{"compound": "Li2MgSn", "space_group": "Fm-3m", "method": "PET-MAD-S 1.6 (machine-learned potential)", "atomic volume [Å^3/atom]": 18.1}
{"compound": "Al8P2As3Sb3", "space_group": "P3m1", "system": "+2.4% uniaxial deformation along [0001]", "method": "DFT (PBE)", "atomic volume [Å^3/atom]": 25.6}
{"compound": "ZrGa2-type TiAl2", "system": "+2% uniaxial deformation along [010]", "method": "DFT-LDA", "atomic volume [Å^3/atom]": 15.3, "expt.": "unstrained TiAl2 (Cmmm): volume 16.09 Å³/atom (diffraction)"}
{"compound": "IrWO5", "space_group": "I4mm", "method": "DFT (PBEsol)", "atomic volume [Å^3/atom]": 17.1}